With GGA-PBE, we obtain for a slab cut parallel to the (111) plane of Ag (about 7 Å thick, with Fe for the outermost Ag) a work function of 4.33 eV.
Calculations on a (1 1 1) slab of PdTe$_{2}$ (space group No. 205) (11.4 Å film) with GGA-PBEsol yield a work function of 5.02 eV.
Calculations on a (0 1 0) slab of beta-CsCrCl$_{3}$ (14.2 Å film) with GGA-PBEsol (remark: not the ground state) yield a work function of 3.62 eV.
With r2SCAN+rVV10, we obtain for the (100) surface of IrO2 (space group P42/mnm) (6.8 Å film) a work function of 6.45 eV.
Calculations on a (0 0 1) slab of β-tin Si (7.9 Å film) with BLYP yield a work function of 4.13 eV. Experimentally, Si (Fd-3m) has a work function of 4.85 eV (single crystal, (001) face, 2x1 reconstructed clean surface).
Calculations on the (001) surface of tetragonal WSi2 (space group I4/mmm) (11.7 Å film) with revPBE yield a work function of 4.37 eV. As measured, WSi2 (I4/mmm) has a work function of 4.7 eV (300 K).
Calculations on a (1 0 0) slab of CoCuAl (space group No. 107) (5.7 Å film) with GGA-PBE yield a work function of 4.46 eV.
With r²SCAN, we obtain for the (010) surface of TiAl2 (space group Cmmm) (12.2 Å film) a work function of 4.33 eV.
Calculations on the (111) surface of fluorite-type CoSi2 (space group Fm-3m) (18.3 Å film) with LDA yield a work function of 5.28 eV. As measured, CoSi2 (Fm-3m) has a work function of 4.55 eV (polycrystal).
Calculations on a (1 1 0) slab of FeCoNi$_{2}$ (space group No. 25) (8.1 Å film) with GGA-PBE yield a work function of 4.93 eV.
With GGA-PBEsol, we obtain for a (1 1 0) slab of MoGeSi (space group No. 107) (4.6 Å film) a work function of 4.31 eV.
With WC, we obtain for a (11-20) slab of Ga$_{2}$CO (space group No. 156) (5.0 Å film) (remark: doubtful) a work function of 5.02 eV.
With GGA-PBEsol, we obtain for the (001) surface of PdSe2 (space group Pa-3) (9.4 Å film) a work function of 4.80 eV. Experimentally, PdSe2 (puckered pentagonal layered, Pbca) has a work function of 4.88 eV (film, 20 layers, Kelvin probe force microscopy).
Calculations on the (010) surface of Ca3Au (space group Pnma) (14.6 Å film) with GGA-PBEsol yield a work function of 2.70 eV.
Calculations on a (0 0 1) slab of MnP-type MoAs (9.7 Å film) with GGA-PBE yield a work function of 3.54 eV.
Calculations on a neutral $\mathrm{V_{W}}$ center in a sheet of WSe$_{2}$ (36-atom cell) with WC yield a work function of 4.92 eV.